First-principles data

We ran HISS+SOC on Ta3P5 [Cmcm] (+3% biaxial strain in the (010) plane) and found that its mean atomic volume is 19.3 Å³ per atom. When WVCSi [Pmm2] is calculated with GGA-PBEsol, the mean atomic volume is 12.3 Å³ per atom. We ran DFT-LDA on rock-salt indium phosphide (-0.5% biaxial strain in the (110) plane) and found that its mean atomic volume is 19.7 Å³ per atom. In the lab, unstrained InP (F-43m) shows a volume of 25.03 Å³/atom (diffraction). We ran BEEF-vdW on CaYAgTe3 [Cmcm] and found that its mean atomic volume is 30.6 Å³ per atom. When CuAu-ordered Al0.5Ga0.5N is calculated with GGA-PBEsol, the mean atomic volume is 10.9 Å³ per atom. When ordered Hg0.5Zn0.5Se0.25Te0.75 [P-4m2] is calculated with DFT-LDA, the mean atomic volume is 28.5 Å³ per atom. We ran HSE12s on Ca2ZrSnN4 [P2/m] (at 6 GPa) and found that its mean atomic volume is 12.6 Å³ per atom. We ran SOGGA on Hf2NS [P6_3/mmc] and found that its mean atomic volume is 13.8 Å³ per atom. When Zr3CuZn2 [P4mm] is calculated with r²SCAN+D3(BJ)-ATM+SOC, the mean atomic volume is 17.9 Å³ per atom. We ran PET-OMAD-S (machine-learned potential) on Ta4ZrNbW2Co4 [Amm2] (+0.75% biaxial strain in the (001) plane) and found that its mean atomic volume is 15.1 Å³ per atom. We ran HSE06 hybrid DFT on 15R-SiC [R3m] (-0.8% uniaxial strain along [11-20]) and found that its mean atomic volume is 10.2 Å³ per atom. When unstrained SiC (P3m1) is measured, the volume is 10.34 Å³/atom (diffraction). We ran r²SCAN+SOC on Hf2RuZn [P4/mmm] and found that its mean atomic volume is 17.3 Å³ per atom. We ran HSE06 hybrid DFT on TiMoN [P4/nmm] and found that its mean atomic volume is 11.6 Å³ per atom. We ran HSEsol on Ti2Pt2NiCuAl2 [P-4m2] (-2% uniaxial strain along [001]) and found that its mean atomic volume is 13.7 Å³ per atom. We ran MS-B86bl on Au2C [P6_3/mmc] and found that its mean atomic volume is 14.3 Å³ per atom. When BaCaGeBi [Pmmm] is calculated with GGA-PBEsol, the mean atomic volume is 30.1 Å³ per atom. We ran HSE06 hybrid DFT on In6P4AsSb [P3m1] and found that its mean atomic volume is 27.5 Å³ per atom. When NiCu4 [I4/m] (-2.4% biaxial strain in the (001) plane) is calculated with GGA-PBEsol, the mean atomic volume is 10.9 Å³ per atom. We ran GGA-PBEsol on TaVCN [P-3m1] and found that its mean atomic volume is 10.0 Å³ per atom. We ran GGA-PBEsol on Ni6Ga4AlIn [I4/mmm] and found that its mean atomic volume is 12.4 Å³ per atom. We ran optB88-vdW on Na4PdPtH4 [Cmmm] and found that its mean atomic volume is 14.3 Å³ per atom. We ran r2SCAN meta-GGA on Cs2YbCl4 [I4/mmm] (at 4.5 GPa) and found that its mean atomic volume is 30.8 Å³ per atom. When spinel cadmium indate [Fd-3m] (+1% uniaxial strain along [001]) is calculated with r²SCAN+D4, the mean atomic volume is 13.8 Å³ per atom. As measured, unstrained CdIn2O4 (Fd-3m) has a volume of 13.75 Å³/atom (diffraction). When MgVGe [P4/nmm] is calculated with HSE06 hybrid DFT, the mean atomic volume is 16.5 Å³ per atom.